Simulation summary

compound  symmetry  system  functional  remark  result  measured
LiNi2Sb  Fm-3m  -  hybrid DFT (HSE06)  -  theoretical band gap 0.00 eV  -
Al2Ga2In3P7  R3m  -  DFT (LDA)  doubtful: it includes the strain energy of another functional's geometry  formation energy -0.35 eV/atom  -
Au8HfScZn2  P-1  -  hybrid DFT (HSE06)  -  volume 17.6 Å³/atom  -
Co2MoNb3  Fmm2  -  DFT (PBEsol)  -  volume 14.7 Å³/atom  -
AgSbSn  P4/nmm  -  hybrid DFT (HSE06)  -  density of states within about 0.2 eV of the Fermi level 0.273 states/eV per atom  -
Ti2NbC2  C2/c  -  PET-OMat-S (machine-learned potential)  -  shear modulus (Hill average) 110.2 GPa; Young's modulus (Hill average) 271.9 GPa; Poisson's ratio (Hill average) 0.234; longitudinal speed of sound in a polycrystal 7.545 km/s; transverse speed of sound in a polycrystal 4.445 km/s; elastic Debye temperature 629.1 K  -
O4Pb2Ta  I4/mmm  pressurized to 2 GPa  DFT (r2SCAN)  doubtful: two programs disagree under PBEsol  lattice constant c 13.30 Å  -
ordered Mg0.2Cd0.8S  I-4m2  -  BEEF-vdW  -  elastic Debye temperature 229.2 K  -
Hg4Mg2SSe5  Cm  biaxially strained by +0.75% in the (100) plane  hybrid DFT (HSE06)  -  longest distance from Se to its first shell of neighbours 2.689 Å; strain normal to the (100) plane -0.787 %  -
Bi2Ca2Cd  Cmc21  -  DFT (r2SCAN)  -  volume 31.5 Å³/atom  -
MgTiF6  C2/m  -  hybrid DFT (HSE06)  doubtful: it includes the strain energy of another functional's geometry  formation energy -3.67 eV/atom  -
HfNbOSc2  P4/mmm  -  r2SCAN+SOC  -  density of states within about 0.2 eV of the Fermi level 0.751 states/eV per atom  -
Br5In2K3  I4/mmm  -  hybrid DFT (HSE06)  -  formation energy -1.46 eV/atom  -
ordered BiSeI0.25Br0.5Cl0.25  Cm  -  optPBE-vdW  -  volume 34.4 Å³/atom  -
palladium diantimonide  Pnnm  uniaxially strained by -1.2% along [010]  vdW-DF3-opt2  -  volume 24.0 Å³/atom  unstrained PdSb2 (Pa-3): volume 22.45 Å³/atom (diffraction)
CdSSe3Te2Zn5  Cm  -  DFT (r2SCAN)  -  volume 25.0 Å³/atom  -
C2Na2Pd  P-3m1  uniaxially strained by -3.6% along [0001]  hybrid DFT (HSE06)  -  theoretical smallest direct gap 1.483 eV; energy relative to the unstrained cell 28.47 meV/atom; uniaxial stress, positive in tension -14.72 GPa  unstrained C2Na2Pd (P-3m1): smallest direct gap 2.09 eV (powder, diffuse reflectance)
BeGeN2  I-42d  +1.6% biaxial strain in the (100) plane  DSH  -  theoretical band gap 4.79 eV  unstrained BeGeN2 (Pmc21): band gap 4.9 eV (powder, diffuse reflectance)
MgYIr2In2  P-3m1  -  DFT (r2SCAN)  -  density 10.16 g/cm³; mean distance to the nearest neighbour 2.807 Å; lattice constant a 4.610 Å; lattice constant c 6.456 Å; mean distance from the In site to its 10 nearest neighbours 2.956 Å  -
Cu2MgSnTe4  I-42m  -  DFT (r2SCAN)  -  shear modulus (Hill average) 19.74 GPa; Young's modulus (Hill average) 52.03 GPa; elastic constant C11 62.84 GPa; elastic constant C12 39.73 GPa; elastic constant C13 39.14 GPa  -
Mo2Ta2W3  R-3m  -  BEEF-vdW  -  volume 16.6 Å³/atom  -
AlCOSc  P63mc  ε = +1.6% along [1-100], all other strain components zero  hybrid DFT (HSE06)  -  theoretical band gap 2.14 eV  -
AlCu4Mg3  P4/mmm  -  PET-OMat-S (machine-learned potential)  -  volume 14.9 Å³/atom  -
B4 magnesium selenide  -  biaxially strained by -1.5% in the (10-10) plane  DFT (PBEsol)  -  lowest optical phonon at the zone centre (negative if imaginary) 52.38 cm⁻¹  -
Ti5Pd  Cmmm  -  DFT (PBEsol)  -  volume 16.0 Å³/atom  -
HHf3Sn  Pm-3m  -  DFT (PBEsol)  -  density of states within about 0.2 eV of the Fermi level 0.918 states/eV per atom; shear modulus (Hill average) 32.70 GPa; Young's modulus (Hill average) 90.43 GPa; elastic constant C11 136.3 GPa; elastic constant C12 124.7 GPa; elastic constant C44 83.38 GPa  -
AgAlTe2  R-3m  -  DFT (LDA)  -  formation energy -0.22 eV/atom  -
Al2PtRu  P4/mmm  -  hybrid DFT (HSE06)  -  formation energy -1.16 eV/atom  -
Mg3Y3PtSi2  P-62m  -  DFT (r2SCAN)  -  resistivity at 300 K 45.3 μΩ cm  -
ordered Zr0.5Ti0.25Hf0.25N  I4/mmm  -  SevenNet-0 (machine-learned potential)  -  shear modulus (Hill average) 101.1 GPa; Young's modulus (Hill average) 270.2 GPa; elastic constant C11 516.2 GPa; elastic constant C12 156.5 GPa; elastic constant C13 155.5 GPa; elastic constant C33 503.4 GPa  -
AlBaGa2Mg4  P4/mmm  -  hybrid DFT (HSE06)  -  density of states within about 0.2 eV of the Fermi level 0.424 states/eV per atom  -
Ag2GaSc  P4/mmm  -  DFT (r2SCAN)  -  volume 18.5 Å³/atom  -